Task: estimate the PET-OMAD-S (machine-learned potential) result for Ga2Al4NSb5 [P3m1, #156] (remark: without LO-TO splitting).
Answer: highest optical phonon frequency at Γ 700 cm⁻¹

Task: estimate the PBE+U result for MnSe2O5 [C2/c, #15].
Answer: net magnetic moment μ 0.00 μ_B/atom

Q: What does HSE06@PBE give for BaPbLaPO6 [F-43m, #216]?
A: The theoretical minimum direct band gap is 4.486 eV.

Task: estimate the LDA result for AgAu2In3 [P3m1, #156].
Answer: mean density of states in a window of roughly ±0.2 eV centred on E_F 0.432 states/eV per atom

Q: What does GGA-PBEsol give for AlCu [P4/mmm, #123] (+2.25% biaxial strain in the (001) plane, other dimensions held)?
A: The wavenumber of the lowest-lying optical phonon at the Brillouin zone centre (negative if imaginary) is 214.9 cm⁻¹.

Task: estimate the GGA-PBE result for Lu2O2S [P-3m1, #164].
Answer: theoretical minimum direct band gap 3.140 eV
In the lab, it shows a band gap of 4.48 eV (powder, diffuse reflectance).

Q: What does rSCAN give for Si3CGe2 [P3m1, #156] (-1.5% biaxial strain in the (10-10) plane)?
A: The mean density of states in a window of roughly ±0.2 eV centred on E_F is 0.104 states/eV per atom.

Q: What does SevenNet-0 (machine-learned potential) give for YLuO3 [R32, #155] (+1% biaxial strain in the (11-20) plane)?
A: The cell volume per atom is 14.4 Å³ per atom.